formula	symmetry	system	measured	method	remark	result
Cd₃PAs	Pmm2	-	-	PET-OMAD-S (machine-learned potential)	-	lowest Γ-point phonon frequency excluding acoustic modes (imaginary reported as negative) 25.10 cm⁻¹
Zr₄CN₃	Cmmm	-	-	GGA-PBEsol	-	formation energy per atom -1.7 eV atom⁻¹
Ge4SSeTe2	C2/m	-	-	PET-OMat-S (machine-learned potential)	-	formation energy per atom -0.1 eV atom⁻¹
ScLuF6	P2/m	-	-	GGA-PBE	doubtful	conduction-band effective mass 3.22 m_e
Hg₂PbP₂	P4̄m2	-	-	GGA-PBE	-	ρ 9.239 g/cc; mean nearest-neighbour distance 2.843 angstrom; unit-cell edge length a 3.915 angstrom; cell parameter along the c axis 7.859 angstrom; average Hg-site bond length (5 nearest neighbors) 2.805 angstrom
Na₆LiAgS₄	C2/m	-	-	PET-OMat-S (machine-learned potential)	-	lowest Γ-point phonon frequency excluding acoustic modes (imaginary reported as negative) 58.95 cm⁻¹
Al₆P₅As	P3m1	at 2 GPa	-	GGA-PBEsol	-	conduction-band effective mass 0.31 m_e
InP	-	(001) in-plane biaxial strain of +1.5%	-	PBE+D3(BJ)	-	E_strain 2.958 meV atom⁻¹; mean biaxial stress (tension positive) 1.209 GPa
BCT-ZnO	-	-1% uniaxial deformation along [001]	-	SevenNet-l3i5 (machine-learned potential)	-	lowest Γ-point phonon frequency excluding acoustic modes (imaginary reported as negative) 47.99 cm⁻¹
h-BN	P6₃/mmc	(0001) in-plane biaxial strain of -1.5%	-	r²SCAN	doubtful	harmonic mean of the directional hole effective masses 1.221 m_e
FeCoPtNi	Pmmm	-	-	revPBE	doubtful: it includes the strain energy of another functional's geometry	formation energy per atom -0.1 eV atom⁻¹
orthorhombic CoP	-	-	volume 11.66 Å³/atom (diffraction)	GGA-PBEsol	-	average volume per atom 11 Å3/atom